| Formula | Space group | Case | Theory | Cell volume per atom [Å^3/atom] | measured |
|---|---|---|---|---|---|
| ZrCo2 | Fd-3m | - | GGA-PBE | 13.7 | volume = 13.89 Å³/atom (diffraction) |
| Co6 Ge3 Mg1 Si3 | #187 | - | GGA-PBE | 12.5 | - |
| Cd1 Mg1 S5 Zn3 | #160 | - | GGA-PBEsol | 20.9 | - |
| Au4 Pt1 | #229 | - | GGA-PBEsol | 21.1 | - |
| Bi1 Hf2 Li1 O6 | #123 | - | MACE-MPA-0 (machine-learned potential) | 13.8 | - |
| Hf1 N2 Ti1 | #156 | under uniaxial strain of -0.5% in the [11̄00] direction | GGA-PBEsol | 10.3 | - |
| As3 B1 Ga2 | #156 | - | GGA-PBEsol | 19.6 | - |
| Fe7Pt8Pd | Cmmm | - | SevenNet-0 (machine-learned potential) | 14.0 | - |
| Al1 Mo3 Nb3 Pt1 | #25 | biaxially strained by -0.75% in the (100) plane | GGA-PBEsol | 15.8 | - |
| Cu1 In2 | #38 | pressurized to 1.5 GPa | PET-OMAD-S (machine-learned potential) | 20.8 | - |
| Al1 As1 Ga3 N2 P1 | #8 | biaxially strained by +1.5% in the (010) plane | LDA | 15.6 | - |
| Sr2RuNbO6 | I4/m | +1.6% biaxial strain in the (001) plane | GGA-PBEsol | 12.6 | - |
| monoclinic tantalum ditelluride | #12 | biaxially strained by +0.8% in the (001) plane | PBE+D3(BJ) | 25.5 | unstrained TaTe2 (C2/m): volume = 26.32 Å³/atom (diffraction) |
| Mo1 S6 Se2 W3 | #8 | - | PBE+D3(BJ) | 18.0 | - |
| WMoP2I2 | P-6m2 | - | rev-vdW-DF2 | 20.7 | - |
| corundum-type chromium(III) oxide | - | biaxially strained by +1% in the (101̄0) plane | r²SCAN | 9.8 | unstrained Cr2O3 (R-3c): volume = 9.64 Å³/atom (298 K, diffraction) |